Computed values

DFT-PBEsol gives Nb3TaAsP3 in #25 (under uniaxial strain of -0.75% in the [100] direction) (remark: doubtful) a density of states within about 0.2 eV of the Fermi level of 0.121 states/eV per atom. DFT-PBEsol predicts that CdZnC2O6 in #148 has a volume of 10.3 Å³ per atom. In experiments on SnO (P4/nmm), the formation enthalpy is -67.7 kcal/mol (291 K). optB86b-vdW predicts that tin(II) oxide (SnO) in #31 has a formation energy of -1.39 eV per atom. MACE-MPA-0 (machine-learned potential) gives AlRuCe2O6 in #123 a formation energy of -2.66 eV per atom. In experiments on Si3N4 (cubic spinel, Fd-3m), the band gap is 4.8 eV (powder, soft X-ray absorption and emission spectroscopy). AM05 gives beta-trisilicon tetranitride a computed smallest direct gap of 4.357 eV. r²SCAN+SOC predicts that Hf2Zr4Ni3Pt3Ge6 in P-4m2 (+2.25% shear strain between [100] and [001]) has a computed band gap of 0.39 eV. PBE+D3(BJ) gives AlVS4 in P-6m2 (on the lattice of CrVS4) a magnetic moment of 0.10 μB per atom. DFT-PBEsol predicts that ordered AlP0.75As0.25 in #121 (under biaxial strain of +1% in the (001) plane) has a hole mass (harmonic mean over directions) of 0.324 m_e, an energy relative to the unstrained cell of 1.507 meV/atom and a mean in-plane stress, positive in tension of 1.169 GPa. DFT-PBE predicts that LaAgOSe in P3m1 (on the lattice of LaAgOTe) has a mean distance to the nearest neighbour of 2.519 Å and a mean distance from the Se site to its 3 nearest neighbours of 2.559 Å. DFT-PBEsol gives Mo2Gd2O7 in #227 a volume of 12.4 Å³ per atom. LAK predicts that GeSi3O8 in C2 has an electron effective mass of 0.54 electron masses. DFT-r2SCAN gives VTaO5 in #25 (under +4.5% shear between [010] and [001]) a hole mass (harmonic mean over directions) of 2.491 m_e, an energy relative to the unstrained cell of 4.997 meV/atom and a shear stress of 2.733 GPa. r²SCAN+D3(BJ) gives SnSSe in P-3m1 a bulk modulus of 34 GPa. In the lab, PdMn (CuAuI type, P4/mmm) shows an ordered moment of 4.4 μB (for Mn, 298 K, neutron diffraction). LAK predicts that CuAu-I-type PdMn has a largest spin moment on one atom of 4.116 μB. DFT-PBE predicts that ZnMgSSe in #156 has a lowest optical phonon at the zone centre (negative if imaginary) of 60.69 cm⁻¹ and a mean electronic relative permittivity of 5.359. PET-OMat-S (machine-learned potential) gives Sn2CuAu in #58 (biaxially strained by +3% in the (100) plane, cell otherwise fixed) an energy relative to the unstrained cell of 19.68 meV/atom and a mean in-plane stress, positive in tension of 4.446 GPa.